Ca2ScC3 [Immm]
functional: optB86b-vdW
volume per atom: 16.3 A^3/atom

Cs2RuO2Cl4 [I4/mmm]
functional: r2SCAN+D3(BJ)
volume per atom: 28.1 A^3/atom

LiO [No. 189], uniaxial [1-100] strain of +3%
functional: DFT (PBEsol)
volume per atom: 8.2 A^3/atom
experiment: unstrained LiO (P63/mmc): volume 8.47 Å³/atom (diffraction)

Ti2MoAl [Ama2]
functional: DFT (PBEsol)
volume per atom: 15.6 A^3/atom

SrCuSbF [No. 129]
functional: DFT (PBEsol)
volume per atom: 20.1 A^3/atom

YSc2AlN4 [R-3m], at 6 GPa
functional: r2SCAN+SOC
volume per atom: 11.1 A^3/atom

MgPt2In [No. 123]
functional: HSE06 hybrid DFT
volume per atom: 16.7 A^3/atom

V6PtMg [No. 200]
functional: MACE-MPA-0 (machine-learned potential)
volume per atom: 14.4 A^3/atom